Task: estimate the DFT-r2SCAN result for Ca2ZnAs2 (space group Cmc21) (remark: signs depend on the cell's orientation).
Answer: piezoelectric strain tensor component d15 -1.1 pC/N, piezoelectric strain tensor component d24 -11.5 pC/N, piezoelectric strain tensor component d31 -1.3 pC/N, piezoelectric strain tensor component d32 -14.2 pC/N and piezoelectric strain tensor component d33 21.4 pC/N

Q: What does r2SCAN+U give for CuCrF5 (space group C2/m) (remark: has imaginary modes; without LO-TO splitting)?
A: The highest phonon wavenumber at q = 0 (without LO–TO splitting) is 623 cm⁻¹.

Task: estimate the DFT-r2SCAN result for Cs3SiF7 (space group P4/mbm).
Answer: highest lattice vibrational frequency 769 cm⁻¹, highest zone-center longitudinal optical phonon frequency 765 cm⁻¹, first moment of the normalized phonon density of states 262 cm⁻¹, Debye temperature θ_D from the average phonon frequency 503 K, largest frequency gap in the phonon band structure 159 cm⁻¹ and energy of zero-point lattice vibrations 48.7 meV per atom

Q: What does DFT-r2SCAN give for La2NCl3 (space group Ibam)?
A: The Fröhlich coupling constant α for electrons is 6.53, the dimensionless Fröhlich hole–phonon coupling constant is 6.49 and the mean polar LO phonon energy is 28 meV.

Q: What does r2SCAN+U and HSE06 give for MnO(SeO4) (space group C2/c)?
A: The static dielectric constant is 16.

Task: estimate the DFT-r2SCAN result for YScO3 (space group Ibca).
Answer: rate of change of the top mode's frequency with pressure 5.1 cm-1/GPa, −d ln ω_max/d ln V 1.29, minimum Grüneisen coefficient of vibrational modes with wavenumbers of at least 50 cm-1 -0.3 and K_0 162 GPa

Task: estimate the r2SCAN+rVV10 result for Rb3InS3 (space group C2/m).
Answer: vibrational contribution to the free energy at 50 K 23 meV per atom, vibrational contribution to the free energy at 100 K 16 meV per atom, vibrational contribution to the free energy at 200 K -12 meV per atom, vibrational contribution to the free energy at 298 K -51 meV per atom, vibrational contribution to the free energy at 600 K -214 meV per atom and vibrational contribution to the free energy at 1000 K -490 meV per atom

Q: What does DFT-r2SCAN give for MgBeSi2P4 (space group I-4)?
A: The powder d_eff is 29.3 pm/V, the d_max for E(2ω) ∥ E(ω) is 40.0 pm/V and the Miller's delta is 0.074 pm/V.

Q: What does DFT-r2SCAN give for Zn3O(SO4)2 (space group P21/m) (remark: has imaginary modes; without LO-TO splitting)?
A: The highest phonon wavenumber at q = 0 (without LO–TO splitting) is 1224 cm⁻¹.

Task: estimate the r2SCAN and r2SCAN+rVV10 result for As2Se3 (space group P-1).
Answer: largest ω_LO among the polar modes 277 cm⁻¹

Q: What does DFT-r2SCAN give for Sr2CrN3 (space group P-1)?
A: The static dielectric constant is 16.

Q: What does DFT-r2SCAN give for MgSnP2 (space group I-42d) (at 600 K)?
A: The 100 × F_cubic/F_harmonic at classical thermal displacements is 25, the percentage contribution of four-phonon processes to the scattering of heat-carrying phonons is 15 and the off-diagonal contribution to lattice thermal conductivity in percent is 2.

Measurements on MgGa2O4 (alloy, Fd-3m) find a highest zone-centre phonon of 744 cm⁻¹ (Raman).
Q: What does DFT-r2SCAN give for MgGa2O4 (space group R3m) (remark: without LO-TO splitting)?
A: The highest phonon wavenumber at q = 0 (without LO–TO splitting) is 721 cm⁻¹.

Task: estimate the r2SCAN + SOC result for electrons in MgCd3Se4 (space group P-43m).
Answer: thermoelectric power at 300 K and a carrier density of 1e+18 cm⁻³ -245 uV/K, thermoelectric power at 300 K and a carrier density of 1e+19 cm⁻³ -89 uV/K and thermoelectric power at 300 K and a carrier density of 1e+20 cm⁻³ -24 uV/K

Task: estimate the r2SCAN + SOC result for positive charge carriers (holes) in Ga2MoO6 (space group P42/mnm) (remark: The undoped crystal's own electrons and holes change the coefficient by 10 μV/K or more up to 10¹⁸ per cm³ at 900 K, and the second set's often at heavier doping and lower temperature too. Those values hang on the gap, and on giving electrons and holes the same relaxation time. r2SCAN usually makes a gap too narrow. HSE06 gives these bands a gap of 2.00 eV).
Answer: thermoelectric power at 900 K and a carrier density of 1e+18 cm⁻³ 452 uV/K, thermoelectric power at 900 K and a carrier density of 1e+19 cm⁻³ 512 uV/K, thermoelectric power at 900 K and a carrier density of 1e+20 cm⁻³ 320 uV/K and thermoelectric power at 900 K and a carrier density of 1e+21 cm⁻³ 147 uV/K

Q: What does DFT-r2SCAN give for SrMg3TiN4 (space group Cm) (at 300 kelvin)?
A: The 50% thermal conductivity accumulation frequency is 86 cm⁻¹ and the 90% thermal conductivity accumulation frequency is 317 cm⁻¹.